Q: What does r²SCAN give for ScMn4Be8 (I4/mmm)?
A: The largest atomic moment is 2.56 μB, the magnetisation is 0.00 T, the size of the spin polarisation at Fermi level is 0.0 % and the lead of parallel spins over the best other order is -171.7 meV per magnetic atom.

Task: estimate the r²SCAN result for MnCoIr2 (P4/mmm, no. 123).
Answer: largest atomic moment 3.42 μB, magnetisation 0.09 T, size of the spin polarisation at Fermi level 49 % and lead of parallel spins over the best other order -119.5 meV per magnetic atom

Task: estimate the r2SCAN+rVV10 result for NaCrSe2 (R-3m, no. 166) (remark: the magnetic order is undecided).
Answer: largest atomic moment 2.96 μB, magnetisation 0.43 T and lead of parallel spins over the best other order 0.0 meV per magnetic atom
When it is measured, the ordered moment is 2.36 μB (for Cr, powder neutron diffraction) and the saturation moment per atom is 0.75 μB (single crystal, in a saturating field, 2 K, SQUID magnetometry).

Task: estimate the r2SCAN+U result for FeClF2 (P4/mmm).
Answer: largest atomic moment 3.96 μB, magnetisation 0.00 T and lead of parallel spins over the best other order -197.1 meV per magnetic atom